First-principles data

Ge2SSe (space group Pmn21) | DFT-LDA | calculated direct band gap 1.005 eV; vs lab value: Ge2SSe (alloy, Pnma): smallest direct gap 1.38 eV (polarised absorption and photoreflectance)
wurtzite copper iodide, +0.8% uniaxial strain along [0001] | B3LYP | calculated direct band gap 2.650 eV; vs lab value: unstrained CuI (F-43m): band gap 3.0 eV (approximate)
InTe (indium monotelluride) (space group C2/m), -1.5% biaxial strain in the (001) plane | HSE06@PBE (remark: doubtful: the step to a band edge, which was taken from another method's bands, may not hold here) | calculated direct band gap 0.665 eV; vs lab value: unstrained InTe (tetragonal TlSe-type, I4/mcm): band gap 0.4 eV (77 K, scanning tunnelling spectroscopy)
GaAlBN3 (space group P3m1), at 8 GPa | HSE06@PBE | calculated direct band gap 4.805 eV
orthorhombic SiS2 (space group Ibam) | hybrid DFT (HSE06) | calculated direct band gap 4.134 eV
Sb2Sn2O7 (space group Fd-3m) | DFT (r2SCAN) | calculated direct band gap 2.661 eV
HfO2 (hafnia) (space group P6_422), at 2 GPa | WC | calculated direct band gap 4.815 eV; vs lab value: HfO2 (phase not stated) at ambient pressure: smallest direct gap 5.9 eV
CsAg3O2 (space group P-3m1), +0.8% biaxial strain in the (0001) plane | DFT (PBE) | calculated direct band gap 1.460 eV
W3MoSe4Te4 (space group Pm), +2.4% uniaxial strain along [100] | HSE06@PBE | calculated direct band gap 1.365 eV
W2MoS4Se2, sheet, +1.5% biaxial strain in its plane | DFT (r2SCAN) | calculated direct band gap 1.723 eV
baddeleyite-type TaNO, -1.5% biaxial strain in the (001) plane | DFT (PBE) | calculated direct band gap 2.167 eV; vs lab value: unstrained TaNO (P21/c): smallest direct gap 2.67 eV (powder, optical)
Ga4SeS3 (space group P3m1), +3.6% biaxial strain in the (0001) plane | PBE+D3(BJ) | calculated direct band gap 0.556 eV
CuAgCl2 (space group P-4m2) | PBE0 | calculated direct band gap 2.098 eV
tausonite (STO) | hybrid DFT (HSE06) | calculated direct band gap 3.622 eV; vs lab value: smallest direct gap 3.75 eV (perovskite, ellipsometry)
Mg5HgTe6 (space group P3m1) | DFT (PBE) | calculated direct band gap 0.805 eV
H2CdO2 (space group P-3m1) | HSE06@PBE | calculated direct band gap 3.641 eV
HgZn3S2Se2 (space group Amm2), +1% biaxial strain in the (010) plane | PBE0@PBE | calculated direct band gap 2.470 eV
AlB3P4 (space group P-43m) | PBE0 | calculated direct band gap 2.589 eV
W2Mo2STe7 (space group Pm), +2% uniaxial strain along [100], other dimensions held | DFT (PBE) | calculated direct band gap 0.714 eV
CaSnSe2 (space group R-3m) | DFT (PBE) | calculated direct band gap 0.961 eV
ScGaN2 (space group P-4m2), +4.5% uniaxial strain along [100], other dimensions held | GW (G₀W₀@PBEsol) | calculated direct band gap 3.285 eV
GeSe2 (germanium diselenide) (space group I-42d), +4.5% uniaxial strain along [001], other dimensions held | hybrid DFT (HSE06) | calculated direct band gap 2.537 eV; vs lab value: unstrained GeSe2 (P21/c): band gap 2.5 eV (crystalline)
h-magnesia, at 4 GPa | DFT (PBE) | calculated direct band gap 3.552 eV; vs lab value: MgO (Fm-3m) at ambient pressure: band gap 7.8 eV
WMo3S4Te4 (space group Pm), +3% biaxial strain in the (001) plane | DFT-LDA | calculated direct band gap 0.861 eV